| compound | space group | case | method | result | lab value |
|---|---|---|---|---|---|
| NiTi | P21/m | - | r²SCAN | a-axis lattice constant 2.907 Å; unit cell dimension b 3.973 Å; c-axis length 4.901 Å; calculated density 6.543 g cm⁻³; average distance from each atom to its closest neighbor 2.518 Å; angle β between the conventional lattice vectors a and c 107.1 deg | a = 2.88, b = 4.115, c = 4.654 Å (B19' monoclinic martensite, 100 K, synchrotron powder XRD, on the paper's own axes), density 6.45 g/cm³ (low-temperature phase, Nitinol, near-equiatomic) |
| intermetallic InGa5Bi6 | P3m1, #156 | -1% isotropic strain within the (0001) plane | r²SCAN | a-axis lattice constant 4.505 Å; c-axis length 22.31 Å; calculated density 7.273 g cm⁻³; average distance from each atom to its closest neighbor 2.757 Å; minimum first-shell distance around Bi 2.741 Å; longest Bi bond length in the first coordination shell 2.910 Å | - |
| Ga4Te3Se3 | P1, #1 | at a pressure of 4 GPa | r²SCAN | a-axis lattice constant 6.758 Å; unit cell dimension b 6.824 Å; c-axis length 6.851 Å; calculated density 5.728 g cm⁻³; average distance from each atom to its closest neighbor 2.425 Å; minimum first-shell distance around Ga 2.326 Å | - |
| intermetallic NbW4Mo | C2/m, #12 | at a pressure of 4 GPa | r²SCAN | a-axis lattice constant 9.504 Å; unit cell dimension b 4.488 Å; c-axis length 5.479 Å; calculated density 16.06 g cm⁻³; average distance from each atom to its closest neighbor 2.735 Å; minimum first-shell distance around Nb 2.739 Å | - |
| WMoSiGe3 | Cm | - | r²SCAN | a-axis lattice constant 8.737 Å; unit cell dimension b 3.291 Å; c-axis length 6.591 Å; calculated density 9.949 g cm⁻³; average distance from each atom to its closest neighbor 2.634 Å; angle β between the conventional lattice vectors a and c 112.2 deg | - |
| NaAg4Cl5 (sodium silver chloride) | I4/mmm, #139 | - | HSE06 | a-axis lattice constant 3.969 Å; c-axis length 28.04 Å; calculated density 4.750 g cm⁻³; average distance from each atom to its closest neighbor 2.797 Å; minimum first-shell distance around Na 2.806 Å; longest Na bond length in the first coordination shell 2.825 Å | - |
| Zn2SnSe4 (zinc tin selenide) | I-42m, #121 | - | HSE06 | a-axis lattice constant 5.729 Å; c-axis length 11.20 Å; calculated density 5.109 g cm⁻³; average distance from each atom to its closest neighbor 2.489 Å; average nearest-neighbor distance around Se (CN = 3) 2.502 Å | - |
| Fr2AgGaF6 | Fm-3m | -0.75% biaxial strain in the (111) plane | HSE06 | a-axis lattice constant 8.976 Å; calculated density 6.775 g cm⁻³; average distance from each atom to its closest neighbor 2.234 Å; minimum first-shell distance around F 1.917 Å; longest F bond length in the first coordination shell 1.917 Å; ε_⊥ (normal to the (111) plane) 0.682 % | - |
| La2Ni3Ge (lanthanum nickel germanide) | P-6m2, #187 | -1% isotropic strain within the (0001) plane | r²SCAN | a-axis lattice constant 4.075 Å; c-axis length 8.298 Å; calculated density 7.329 g cm⁻³; average distance from each atom to its closest neighbor 2.602 Å; minimum first-shell distance around La 3.101 Å; longest La bond length in the first coordination shell 3.172 Å | - |
| Cd6HfO8 (cadmium hafnium oxide) | Fm-3m, #225 | - | HSE06 | a-axis lattice constant 9.392 Å; calculated density 7.864 g cm⁻³; average distance from each atom to its closest neighbor 2.231 Å | - |
| LaFeGe3 (lanthanum iron germanide) | I4mm, #107 | -0.75% isotropic strain within the (001) plane | r²SCAN | a-axis lattice constant 4.307 Å; c-axis length 10.02 Å; calculated density 7.370 g cm⁻³; average distance from each atom to its closest neighbor 2.460 Å; minimum first-shell distance around La 3.102 Å; longest La bond length in the first coordination shell 3.475 Å | unstrained LaFeGe3 (I4mm): a = 4.368, c = 9.985 Å (powder X-ray diffraction) |
| FeGa2Si | P63/mmc | - | r²SCAN | a-axis lattice constant 3.974 Å; c-axis length 7.870 Å; calculated density 6.892 g cm⁻³; average distance from each atom to its closest neighbor 2.439 Å; minimum first-shell distance around Fe 2.294 Å; longest Fe bond length in the first coordination shell 2.662 Å | - |